crystal	space group	case	theory	average volume per atom [Å^3/atom]	lab value
TaSi3C4	R3m	-	OFR2	11.4	-
SrCaCu2	Amm2	-	DFT (LDA)	23.6	-
TaIr₂Ga intermetallic	P4/mmm	-	BEEF-vdW	15.2	-
molybdenum triselenide	Im3̄	-	DFT-r2SCAN	21.9	-
antimony sulfide	P2₁/c	(010)-plane biaxial strain: -1.6%	r²SCAN+D3(BJ)	25.5	unstrained Sb2S3 (Pnma): volume 24.30 Å³/atom (diffraction)
Y3ScPt4	P4/mmm	-	DFT-r2SCAN	20.2	-
Ru2PtGa4	I4/mmm	-	DFT-HSE06	15.1	-
Na₂CaSnSTe₃	Cm	(100)-plane biaxial strain: +3%	DFT-r2SCAN	38.4	-
cobalt monoboride	Pnma	(010)-plane biaxial strain: -3%	DFT-r2SCAN	7.3	unstrained CoB (Pnma): volume 7.86 Å³/atom (diffraction)
MgLaScIn intermetallic	F4̄3m	-	DFT-r2SCAN	26.6	-
hafnium tantalum palladium antimonide HfTa₃Pd₂Sb₆	Fmm2	-	HISS	20.4	-
zinc mercury sulfide Zn₄HgS₅	R3m	-	BLYP	22.9	-